Computed values

orthorhombic RuAgBaO$_5$ (space group Imma) by r2SCAN -> maximum atomic magnetic moment μ$_{max}$ 1.25 μ_B, saturation magnetization 0.25 T, abs((N_↑ − N_↓)/(N_↑ + N_↓)) at E$_F$ 23 %, ferromagnetic stabilization energy relative to the lowest competing magnetic order 20 meV per magnetic atom
rhombohedral Ni$_7$Ti$_3$B$_2$ (space group R$\bar{3}$m) by r2SCAN -> maximum atomic magnetic moment μ$_{max}$ 0.74 μ_B, saturation magnetization 0.32 T, abs((N_↑ − N_↓)/(N_↑ + N_↓)) at E$_F$ 46 %, ferromagnetic stabilization energy relative to the lowest competing magnetic order 39 meV per magnetic atom
monoclinic ReVBr$_2$Cl$_4$ (space group C2) by r²SCAN+U+rVV10 -> maximum atomic magnetic moment μ$_{max}$ 2.39 μ_B, saturation magnetization 0.00 T, ferromagnetic stabilization energy relative to the lowest competing magnetic order -52 meV per magnetic atom
Mn3Zn (space group Pm-3n) by PBE -> maximum atomic magnetic moment μ$_{max}$ 1.96 μ_B, saturation magnetization 0.00 T, abs((N_↑ − N_↓)/(N_↑ + N_↓)) at E$_F$ 0.0 %, ferromagnetic stabilization energy relative to the lowest competing magnetic order -89 meV per magnetic atom
Na2NiSe2 (space group C2/m) by r2SCAN -> maximum atomic magnetic moment μ$_{max}$ 1.23 μ_B, saturation magnetization 0.00 T, ferromagnetic stabilization energy relative to the lowest competing magnetic order -49 meV per magnetic atom
FeNiSiP (space group P21/m) by r2SCAN -> maximum atomic magnetic moment μ$_{max}$ 1.14 μ_B, saturation magnetization 0.00 T, abs((N_↑ − N_↓)/(N_↑ + N_↓)) at E$_F$ 0.0 %, ferromagnetic stabilization energy relative to the lowest competing magnetic order -26 meV per magnetic atom
tetragonal CoMgN (space group P4$_2$/mmc) by r2SCAN -> maximum atomic magnetic moment μ$_{max}$ 1.37 μ_B, saturation magnetization 0.00 T, abs((N_↑ − N_↓)/(N_↑ + N_↓)) at E$_F$ 0.0 %, ferromagnetic stabilization energy relative to the lowest competing magnetic order -78 meV per magnetic atom
A-site-ordered perovskite Co$_2$LaBaO$_6$ (space group P4/mmm) by r2SCAN -> maximum atomic magnetic moment μ$_{max}$ 1.99 μ_B, saturation magnetization 0.48 T, abs((N_↑ − N_↓)/(N_↑ + N_↓)) at E$_F$ 44 % [experimental value: saturation moment per atom = 0.4 μB (5 K, SQUID magnetometry)]
tetragonal Cr$_2$SiO$_6$ (space group P4$_2$/mnm) by r²SCAN+U -> maximum atomic magnetic moment μ$_{max}$ 1.90 μ_B, saturation magnetization 0.58 T, abs((N_↑ − N_↓)/(N_↑ + N_↓)) at E$_F$ 100 %, ferromagnetic stabilization energy relative to the lowest competing magnetic order 18 meV per magnetic atom
Ca2CoFeO6 (space group P21/c) by r²SCAN+U (remark: the magnetic order is undecided) -> maximum atomic magnetic moment μ$_{max}$ 3.09 μ_B, saturation magnetization 0.77 T, abs((N_↑ − N_↓)/(N_↑ + N_↓)) at E$_F$ 100 %, ferromagnetic stabilization energy relative to the lowest competing magnetic order 2.5 meV per magnetic atom
RbCuCrF6 (space group C2) by r2SCAN -> maximum atomic magnetic moment μ$_{max}$ 2.36 μ_B, saturation magnetization 0.00 T, ferromagnetic stabilization energy relative to the lowest competing magnetic order -16 meV per magnetic atom
monoclinic Be$_2$Gd$_2$O$_5$ (space group Cc) by PBE -> maximum atomic magnetic moment μ$_{max}$ 6.81 μ_B, saturation magnetization 0.00 T, ferromagnetic stabilization energy relative to the lowest competing magnetic order -4 meV per magnetic atom
orthorhombic UBC (space group Pnma) by r2SCAN -> maximum atomic magnetic moment μ$_{max}$ 1.14 μ_B, saturation magnetization 0.00 T, abs((N_↑ − N_↓)/(N_↑ + N_↓)) at E$_F$ 0.0 %, ferromagnetic stabilization energy relative to the lowest competing magnetic order -34 meV per magnetic atom
tetragonal Cr$_2$RbF$_7$ (space group P4/mmm) by r²SCAN+U -> maximum atomic magnetic moment μ$_{max}$ 2.36 μ_B, saturation magnetization 0.00 T, ferromagnetic stabilization energy relative to the lowest competing magnetic order -45 meV per magnetic atom
MgVO2 (space group R-3m) by r²SCAN+U -> maximum atomic magnetic moment μ$_{max}$ 2.18 μ_B, saturation magnetization 0.00 T, ferromagnetic stabilization energy relative to the lowest competing magnetic order -257.2 meV per magnetic atom
orthorhombic Mn$_2$GeO$_4$ (space group Pnma) by r2SCAN -> maximum atomic magnetic moment μ$_{max}$ 4.21 μ_B, saturation magnetization 0.00 T, ferromagnetic stabilization energy relative to the lowest competing magnetic order -36.9 meV per magnetic atom
monoclinic Co$_2$Ni$_3$Se$_5$ (space group C2) by r2SCAN -> maximum atomic magnetic moment μ$_{max}$ 2.07 μ_B, saturation magnetization 0.00 T, abs((N_↑ − N_↓)/(N_↑ + N_↓)) at E$_F$ 42 %
Ruddlesden–Popper Co$_3$La$_4$O$_{10}$ (space group I4/mmm) by r²SCAN+U (remark: the magnetic order is undecided) -> maximum atomic magnetic moment μ$_{max}$ 2.19 μ_B, saturation magnetization 0.17 T, abs((N_↑ − N_↓)/(N_↑ + N_↓)) at E$_F$ 100 %, ferromagnetic stabilization energy relative to the lowest competing magnetic order 1 meV per magnetic atom
EuZnGaO4 (space group R3m) by r2SCAN (remark: the magnetic order is undecided) -> maximum atomic magnetic moment μ$_{max}$ 5.95 μ_B, saturation magnetization 0.79 T, ferromagnetic stabilization energy relative to the lowest competing magnetic order 0.0 meV per magnetic atom
LiFeNiGe (space group F-43m) by r2SCAN -> maximum atomic magnetic moment μ$_{max}$ 3.17 μ_B, saturation magnetization 0.00 T, abs((N_↑ − N_↓)/(N_↑ + N_↓)) at E$_F$ 0.0 %, ferromagnetic stabilization energy relative to the lowest competing magnetic order -70.9 meV per magnetic atom
trigonal V$_2$Be$_2$Li$_3$F$_{13}$ (space group P312) by r2SCAN (remark: the magnetic order is undecided) -> maximum atomic magnetic moment μ$_{max}$ 1.52 μ_B, saturation magnetization 0.19 T, ferromagnetic stabilization energy relative to the lowest competing magnetic order 0.0 meV per magnetic atom
orthorhombic OsKCs$_2$O$_6$ (space group Fmm2) by HSE06 -> maximum atomic magnetic moment μ$_{max}$ 0.82 μ_B, saturation magnetization 0.06 T, ferromagnetic stabilization energy relative to the lowest competing magnetic order 0.0 meV per magnetic atom
monoclinic Mn$_5$O$_8$ (space group C2/m) by PBE -> maximum atomic magnetic moment μ$_{max}$ 3.58 μ_B, saturation magnetization 0.09 T, abs((N_↑ − N_↓)/(N_↑ + N_↓)) at E$_F$ 100 %, ferromagnetic stabilization energy relative to the lowest competing magnetic order -108 meV per magnetic atom [experimental value: ordered moment = 2.4 μB (for Mn, 9 K, neutron powder diffraction)]
Fe3O3(BO3) (space group P63/m) by HSE06 -> maximum atomic magnetic moment μ$_{max}$ 3.86 μ_B, saturation magnetization 0.00 T, ferromagnetic stabilization energy relative to the lowest competing magnetic order -208 meV per magnetic atom